HoVO4 (space group I41/a) | DFT (r2SCAN) | atomic volume: 11.6 Å^3/atom [experimental value: HoVO4 (I41/amd): volume = 12.98 Å³/atom (diffraction)]
tetragonal TaO$_{2}$F (space group P4/mmm) | hybrid DFT (HSE06) | computed minimum direct energy gap: 4.09 eV | computed energy gap including spin-orbit interaction: 2.93 eV | ρ$_{calc}$: 6.39 g cm⁻³ [experimental value: TaO2F (Pm-3m): optical gap = 4.1 eV (powder, diffuse reflectance); TaO2F (perovskite-type with empty A site, Pm-3m): band gap = 4.1 eV (powder, diffuse reflectance)]
orthorhombic LuBaAgSe$_{3}$ (space group Cmcm) | r2SCAN+rVV10 | ΔE$_{f}$: -1.75 eV per atom
orthorhombic GaInLi (space group Cmcm) | DFT (r2SCAN) | magnetic moment per atom: 0.00 Bohr magnetons per atom